Computed values

* NiPt (R-3m): r2SCAN meta-GGA formation energy per atom -0.11 eV atom⁻¹ [observed: NiPt (P4/mmm): formation enthalpy = -19 kJ/mol (298 K, calorimetry)]
* AuInSn (F-43m): r2SCAN meta-GGA formation energy per atom -0.19 eV atom⁻¹
* Sc<sub>2</sub>Ir<sub>5</sub>AlB<sub>2</sub> (P4/mbm): r2SCAN meta-GGA formation energy per atom -1.00 eV atom⁻¹
* CsRbPd (F-43m): r2SCAN meta-GGA formation energy per atom 0.09 eV atom⁻¹
* MoO(OH) (P2<sub>1</sub>): HSE06 hybrid DFT formation energy per atom -1.44 eV atom⁻¹
* La<sub>2</sub>NiH<sub>6</sub> (P2<sub>1</sub>/m): r2SCAN meta-GGA formation energy per atom -0.58 eV atom⁻¹
* LiCuO (I4/mmm): HSE06 hybrid DFT formation energy per atom -1.26 eV atom⁻¹ [observed: formation enthalpy = -391.9 kJ/mol (powder, 298 K, oxide melt drop solution calorimetry)]
* cuprous bromide-IV (P4/nmm): r2SCAN+D4 formation energy per atom -0.30 eV atom⁻¹ [observed: CuBr (F-43m): formation enthalpy = -104.6 kJ/mol (298 K)]
* Cr<sub>3</sub>Mn<sub>3</sub>Ga<sub>2</sub>C<sub>2</sub> (R-3m): DFT (PBE) formation energy per atom -0.04 eV atom⁻¹
* rutile ferrous fluoride (P4<sub>2</sub>/mnm): PBE+U formation energy per atom -2.61 eV atom⁻¹ [observed: formation enthalpy = -711.3 kJ/mol (298 K)]
* Li2MnN3 (Cmc21): r2SCAN meta-GGA formation energy per atom -0.21 eV atom⁻¹
* Y<sub>3</sub>Th<sub>2</sub>P<sub>4</sub> (R-3m): r2SCAN+rVV10 formation energy per atom -1.53 eV atom⁻¹
* trisodium vanadate (P2<sub>1</sub>/m): r2SCAN meta-GGA formation energy per atom -2.31 eV atom⁻¹ [observed: Na3VO4 (phase not stated): formation enthalpy = -420 kcal/mol (298 K)]
* NdTlSb2 (Cmcm), no spin: r2SCAN+rVV10 formation energy per atom -0.67 eV atom⁻¹
* Li2MnO2 (I212121): r2SCAN meta-GGA formation energy per atom -1.94 eV atom⁻¹
* HgCdSe<sub>2</sub> (Pna2<sub>1</sub>): r2SCAN+rVV10 formation energy per atom -0.47 eV atom⁻¹